Calculated properties

PBE run on LaAgZn intermetallic [P-6m2] finished: theoretical Eg = 0.00 eV
PBE run on palladium nickel silicide (PdNiSi2) [Pmn21], -2.4% uniaxial strain along [010] (remark: doubtful: the k-mesh, or the interpolation on it, may be too coarse) finished: near-Fermi-level density of states (DOS, window half-width ≈ 0.2 eV) = 0.247 states/eV per atom
SevenNet-0 (machine-learned potential) run on yttrium iridium silicide (YIr2Si2) [I4/mmm] finished: volume per atom = 16.7 Å³/atom [experiment: YIr2Si2 (P4/nmm): volume = 16.12 Å³/atom (293 K, diffraction)]
PBE run on Ti4Rh5Ni [P4/mmm] (remark: doubtful) finished: highest spin magnetic moment among all atomic sites = 0.230 μ_B